Calculated properties

hexagonal titanium dioxide (No. 180), (10-10) plane strained biaxially by -1%; Buckingham (force field); volume: 21.3 A^3/atom; vs experimental value: unstrained TiO2 (P42/mnm): volume = 10.41 Å³/atom (diffraction)
zinc blende ZnTe, (111) plane strained biaxially by +1%; DFT-LDA; volume: 27.0 A^3/atom; vs experimental value: unstrained ZnTe (F-43m): volume = 28.22 Å³/atom (diffraction)
trigonal MgCdZnO₃ (No. 156), under uniaxial strain of +1.5% in the [1-100] direction; PBE+D3(BJ); volume: 11.0 A^3/atom
TaNbRu2 (P4mm), +4.5% biaxial strain in the (110) plane; GGA-PBEsol; volume: 16.1 A^3/atom
AgNbS3 (R3), R3 order with 75% unlike pairs; GGA-PBEsol; volume: 20.0 A^3/atom
tetragonal ScZrRu₃Ni₃ (No. 115), P = 7.5 GPa; PET-MAD-S 1.6 (machine-learned potential); volume: 13.4 A^3/atom
face-centered cubic iridium; GGA-PBE; volume: 14.5 A^3/atom; vs experimental value: volume = 14.15 Å³/atom (diffraction)
NaCl-type indium arsenide; GGA-PBE; volume: 24.0 A^3/atom; vs experimental value: InAs (F-43m): volume = 27.79 Å³/atom (diffraction)
trigonal TaVN₂ (No. 156), P = 1.5 GPa; GGA-PBEsol; volume: 11.5 A^3/atom
orthorhombic GaAl₂BSb₄ (No. 25); GGA-PBEsol; volume: 26.1 A^3/atom
Ga2Al3As5 (I-4m2); revPBE+D3(BJ); volume: 22.4 A^3/atom
Cd2SeTe (P3m1), at 4 GPa; PET-OMAD-S (machine-learned potential); volume: 28.9 A^3/atom
monoclinic Hg₂SSe (No. 8); vdW-DF-C09; volume: 27.6 A^3/atom
FeB-type zirconium monosilicide; GGA-PBEsol; volume: 17.3 A^3/atom; vs experimental value: volume = 17.41 Å³/atom (diffraction)
orthorhombic Mo₃ReS₈ (No. 25), (010) plane strained biaxially by -3%; rev-vdW-DF2; volume: 17.0 A^3/atom
rhombohedral Sc₂Ge₃Te₆ (No. 160), (0001) plane strained biaxially by +2%; DFT-LDA; volume: 27.4 A^3/atom